Formula  Space group  Case  Method  Result  experiment
NaLiH₄O₂BrI  Pm  -  MACE-MPA-0 (machine-learned potential)  mean atomic volume 16.7 A^3/atom  -
BiAs₃S₂Te₄  R3m  -  HSE06+D3(BJ)  formation energy -0.08 eV atom⁻¹  -
Cs₄Ag₂TaNbSe₈  F222  -  N12  hole conductivity effective mass (directional harmonic mean) 1.518 m₀  -
LiO  P6̄2m  +2% axial strain in the [11̄00] direction  PBEsol  softest optical mode frequency at q = 0 (negative if unstable) 104.5 cm⁻¹; direction-averaged lattice contribution to the thermal conductivity at room temperature 6.090 W/m-K; phonon thermal conductivity perpendicular to the c-axis at room temperature 5.290 W/m-K; c-axis phonon thermal conductivity κph at room temperature 7.688 W/m-K; average lattice thermal conductivity of the isotopically pure crystal at room temperature 6.111 W/m-K  -
Ba2PI  R-3m  -  r2SCAN  mean atomic volume 40.8 A^3/atom  -
MgLaNO  Pmc2₁  -  DD-r²SCANH  calculated Eg 2.57 eV  -
Ti4NbWAl6  C2/m  -  HSE06  softest optical mode frequency at q = 0 (negative if unstable) 35.65 cm⁻¹  -
Ti₂Ni  I4/mmm  -  PET-OMAD-S (machine-learned potential)  mean atomic volume 14.1 A^3/atom  Ti2Ni (Fd-3m): volume = 15.11 Å³/atom (diffraction)